Computed values

[r2SCAN] Mg2Rh2Al in P4/mmm: density = 6.08 g/cm³, energy above competing phases = 16 meV/atom, cohesive energy = 4.31 eV/atom, states at Fermi level = 0.19 per eV per atom
[PBEsol] SiO2: α-quartz with 2 N, 1 P and 1 H added, and 1 O and 1 Si removed, in charge state +1, structure 3bcab9: energy from the start = -1.66 eV
[r2SCAN] Dy5Pd2Al in I4/mcm (remark: 4f levels left out): calculated band gap = 0.00 eV
[r2SCAN] ThGeSb in P4/nmm: net moment = 0.00 μB per atom
[r2SCAN+rVV10] InGeI3 in Pna21: density = 5.09 g/cm³, energy above competing phases = 124 meV/atom, cohesive energy = 2.58 eV/atom
[PBEsol] Cu: the Cu(111) surface with 1 Cu, 2 O and 1 S added, structure ee2a7a: energy from the start = -0.38 eV
[HSE (33% exact exchange) defect energies in mass action] CdTe:P (N_P = 10^16.8 cm⁻³, T_growth = 410 °C, anion share = 0.42) (remark: in holes, at the solubility limit): log10 of the doping limit per cm³ = 15.92
[HSE06] Pb2SiO5 in C2/c: calculated band gap = 2.95 eV
[HSE06+D3] matlockite (lead fluorochloride) in P4/nmm: volume = 19.9 Å³ per atom [measured: volume = 20.32 Å³/atom (diffraction)]
[r2SCAN] Ti2Cd4N in P-3m1: energy of formation = -0.65 eV per atom
[r2SCAN+rVV10] La4Lu(310) slab in I4/m: work function = 2.88 eV
[PBEsol] Si: the Si(001) surface with 2 Ge, 1 Si and 2 H added, structure 51c585: energy from the start = -0.27 eV